First-principles data

Crystal, Space group, System, Method, Remark, Result, experiment
AuGaCl4, C2/m, -, PBE+D3(BJ), -, minimum first-shell distance around Cl 2.358 Å; longest Cl bond length in the first coordination shell 2.436 Å, -
zinc-blende AlP, F-43m, +0.5% biaxial strain in the (110) plane, GGA-PBEsol, -, E(ε) − E(0) 0.527 meV atom⁻¹; half-trace of the in-plane stress tensor (compression negative) 0.868 GPa, -
LiF2, Cmce, -, rVV10, -, ρ_calc 2.566 g/cm³; average nearest-neighbor distance 2.026 Å; a 5.390 Å; cell length b 4.053 Å; unit-cell parameter c 5.324 Å; Li-site bond length averaged over the 4 nearest neighbours 2.026 Å, -
Na4MnSiF12, R-3m, -, DFT-LDA, doubtful: it includes the strain energy of another functional's geometry, formation energy from the elements -3.00 eV per atom, -
antifluorite sodium selenide, Fm-3m, "+2% biaxial strain in the (110) plane, other dimensions held", GLLB-SC, -, electron effective mass 0.31 mₑ, -
GaVCGe, R3m, -, SevenNet-l3i5 (machine-learned potential), -, formation energy from the elements 0.24 eV per atom, -
HfGe2Si3N8, Pm, "+1.6% biaxial strain in the (100) plane, other dimensions held", GGA-PBEsol, -, E(ε) − E(0) 7.449 meV atom⁻¹; half-trace of the in-plane stress tensor (compression negative) 6.063 GPa, -
lanthanum yttrium lutetium oxide LaYLu2O6, P4/mmm, at 1.5 GPa, GGA-PBEsol, -, calculated minimum direct band gap 1.051 eV, -
PdP2, C2/c, +1% biaxial strain in the (001) plane, GGA-PBE, -, hole eff. mass (directional harmonic avg.) 0.798 mₑ, -
magnesium scandium sulfide thiospinel, -, "+3% biaxial strain in the (001) plane, other dimensions held", PET-OMat-S (machine-learned potential), -, E(ε) − E(0) 17.22 meV atom⁻¹; half-trace of the in-plane stress tensor (compression negative) 3.960 GPa, -
lead zirconate, P4mm, -, DFT-LDA, -, cell volume per atom 14.0 Å^3/atom, "PbZrO3 (Pbam): volume 14.27 Å³/atom (100 K, diffraction)"
indium aluminum arsenide In2AlAs3, P3m1, -, GGA-PBEsol, -, calculated minimum direct band gap 0.168 eV, -
Ag-Au-Sn compound Ag2AuSn, P3m1, +0.5% biaxial strain in the (0001) plane, DFT-LDA, -, mean magnitude of the group velocity on the Fermi surface 10.84 10⁵ m/s, -
Mn3Ir, P63/mmc, -0.75% uniaxial strain along [1-100], PET-OMAD-S (machine-learned potential), -, cell volume per atom 11.2 Å^3/atom, -
GeSi7C8, P3m1, -, GGA-PBE, -, formation energy from the elements -0.18 eV per atom, -
Ge3Si3N8, Pm, +2% uniaxial strain along [001], GGA-PBE, doubtful, hole eff. mass (directional harmonic avg.) 1.562 mₑ, -
tetragonal Ruddlesden-Popper Sr3Hf2O7, I4/mmm, -, GGA-PBE, -, calculated minimum direct band gap 3.892 eV, -
barium strontium hafnium oxide BaSrHf2O6, Pmm2, +3.6% uniaxial strain along [001], GGA-PBE, -, "uniaxial stress (+ tensile, − compressive) 6.928 GPa", -
α-gallium arsenate, -, +2% biaxial strain in the (0001) plane, HSE06@PBE, -, calculated bandgap 4.84 eV, -
titanium tungsten aluminum carbide Ti3W3Al2C4, P3m1, -, PET-OMat-S (machine-learned potential), -, polycrystalline shear modulus in the Voigt-Reuss-Hill approximation 127.0 GPa; Hill-averaged Young's modulus 316.4 GPa; single-crystal elastic constant C11 359.4 GPa; single-crystal elastic constant C12 119.4 GPa; single-crystal elastic constant C13 137.2 GPa; single-crystal elastic constant C33 362.0 GPa, -
BAlSb2, R3m, +1% biaxial strain in the (0001) plane, PBE+D3(BJ), -, E(ε) − E(0) 1.848 meV atom⁻¹; half-trace of the in-plane stress tensor (compression negative) 1.317 GPa, -
GeSi5, I-4m2, -, GW (G0W0@PBE), -, calculated bandgap 1.04 eV, -
lithium niobium molybdenum oxide LiNbMoO6, R3, -, PET-OMat-S (machine-learned potential), -, single-crystal elastic constant C44 13.76 GPa; Poisson's ratio νH in the Hill approximation 0.305; polycrystalline longitudinal sound velocity 4.704 km/s; aggregate shear-wave velocity VS 2.491 km/s; ΘD (elastic) 358.9 K, -
cobalt ruthenium oxide Co2RuO4, Imma, -2% uniaxial strain along [010], GGA-PBE, -, cell volume per atom 10.1 Å^3/atom, -
lead zirconium tantalum oxide Pb2ZrTaO6, P4/mmm, -, GGA-PBEsol, -, DOS near EF (about ±0.2 eV) 0.436 states/eV per atom, -
molybdenum tungsten nitride MoWN2, P-6m2, P-6m2 order with 12% unlike pairs, PW91, -, DOS near EF (about ±0.4 eV) 0.461 states/eV per atom, -
Zn2SnSiO6, R3, +2% biaxial strain in the (0001) plane, HSE06@PBE, -, calculated bandgap 3.54 eV, -
GeCSi10, Cm, -, r2SCANh, -, calculated minimum direct band gap 0.613 eV, -
Ga5AlP4As2, Cm, "-4.5% biaxial strain in the (100) plane, other dimensions held", HSE06@PBE, -, calculated bandgap 1.69 eV, -
WMoSe4, Cc, -, optB88-vdW, -, calculated minimum direct band gap 1.119 eV, "WMoSe4 (alloy, P63/mmc): smallest direct gap 1.56 eV (optical absorption at room temperature)"
GeSiO4, I41md, +1% biaxial strain in the (001) plane, PBE+D3(BJ), -, E(ε) − E(0) 2.047 meV atom⁻¹; half-trace of the in-plane stress tensor (compression negative) 3.636 GPa, -
tetragonal dimanganese antimonide, -, -1.5% uniaxial strain along [001], GGA-PBE, -, "DOS near EF (about ±0.4 eV) 0.879 states/eV per atom; largest atomic spin magnetic moment 3.204 μB; uniaxial stress (+ tensile, − compressive) -1.131 GPa", "unstrained Mn2Sb (Cu2Sb type, P4/nmm): ordered moment 3.87 μB (for Mn, site M(II))"